{"compound": "Br2GaI", "space_group": "P6_3/mmc", "system": "-1.5% (11-20) biaxial strain", "method": "LDA", "remark": "doubtful: it relaxed to a cell whose proportions differ from the given one's by over 8%", "calculated minimum vertical band gap [eV]": 0.586}
{"compound": "InO2Rb", "space_group": "R3m", "system": "in the KInO2 lattice", "method": "optB86b-vdW", "calculated E_gap [eV]": 2.52}
{"compound": "Cd5MgTe7Zn", "space_group": "R3m", "method": "MACE-MPA-0 (machine-learned potential)", "bulk modulus B_0 [GPa]": 34}
{"compound": "Br4CrRb2", "space_group": "I4/mmm", "method": "GGA-PBEsol", "volume [A^3/atom]": 32.4}
{"compound": "GaIn3As4", "space_group": "P-3m1", "method": "r²SCAN", "lowest optical phonon frequency at Γ (imaginary shown as negative) [cm⁻¹]": 37.38}
{"compound": "B3N4Sc", "space_group": "P-4m2", "method": "r²SCAN", "lowest optical phonon frequency at Γ (imaginary shown as negative) [cm⁻¹]": 45.43}
{"compound": "GeRuTi", "space_group": "P-6m2", "method": "TPSS", "E_form [eV per atom]": -0.52}
{"compound": "O16Sc7Sr4Y", "space_group": "Pm", "method": "HSE06+BSE", "BSE refractive index at 589 nm": 2.108}
{"compound": "BaSrAg4", "space_group": "Immm", "method": "GGA-PBEsol", "calculated E_gap [eV]": 0.00}
{"compound": "RuGa2Al6", "space_group": "P-62m", "method": "r²SCAN", "volume [A^3/atom]": 15.8}
{"compound": "CdPbSe2", "space_group": "P4/mmm", "method": "HSE", "calculated E_gap [eV]": 0.00}
{"compound": "CCaCuN", "space_group": "P4/nmm", "method": "HISS", "calculated E_gap [eV]": 0.00}
{"compound": "AgBaI3", "space_group": "C2/m", "method": "HISS", "calculated E_gap [eV]": 4.18}
{"compound": "AgAl6In2Zn", "space_group": "Amm2", "method": "BLYP", "density of states N(E) averaged over approximately E_F ± 0.4 eV [states/eV per atom]": 0.336}
{"compound": "Ga2IrRuSr", "space_group": "I-4m2", "method": "PET-OMat-S (machine-learned potential)", "remark": "without LO-TO splitting", "highest-frequency Γ mode without LO–TO splitting [cm⁻¹]": 240}
{"compound": "3R-S2Ta", "space_group": "R3m", "system": "-1% (0001) biaxial strain", "method": "HSEsol", "calculated E_gap [eV]": 0.00}
{"compound": "3R-AgGaO2", "system": "at a pressure of 2.5 GPa", "method": "PET-OMat-S (machine-learned potential)", "volume [A^3/atom]": 12.3, "measured": "AgGaO2 (Pna21) at ambient pressure: volume 13.59 Å³/atom (293 K, diffraction)"}
{"compound": "HfSe3TeZr", "space_group": "P3m1", "system": "-1% (0001) biaxial strain", "method": "rVV10", "volume [A^3/atom]": 26.9}
{"compound": "Cu2PtRhTe8", "space_group": "C2/m", "method": "GGA-PBEsol", "E_form [eV per atom]": -0.23}
{"compound": "NbPd", "space_group": "P4/nmm", "method": "MS-PBEl", "volume [A^3/atom]": 16.4}
{"compound": "Al6LuY", "space_group": "P-6m2", "method": "r²SCAN", "300 K lattice-scattering resistivity in the basal plane [uOhm cm]": 22.70, "phonon resistivity ρ_ph parallel to c at room temperature [uOhm cm]": 10.38, "EPC constant λ": 0.309, "electron mean free path (EMFP) at room temperature [nm]": 11.29}
{"compound": "RuTi2Zr", "space_group": "P4/mmm", "method": "GGA-PBEsol", "density of states N(E) averaged over approximately E_F ± 0.2 eV [states/eV per atom]": 0.946, "average v_F [10⁵ m/s]": 3.407, "Voigt–Reuss–Hill shear modulus [GPa]": 72.06, "polycrystalline Young's modulus (Hill) [GPa]": 185.4, "elastic stiffness coefficient c11 [GPa]": 288.1, "elastic stiffness coefficient c12 [GPa]": 84.07}
{"compound": "BaSrCu2Sb2", "space_group": "Imm2", "method": "HISS", "volume [A^3/atom]": 27.9}
{"compound": "ordered InP0.5As0.5", "space_group": "R3m", "system": "+1% (0001) biaxial strain", "method": "HSE", "calculated E_gap [eV]": 0.71}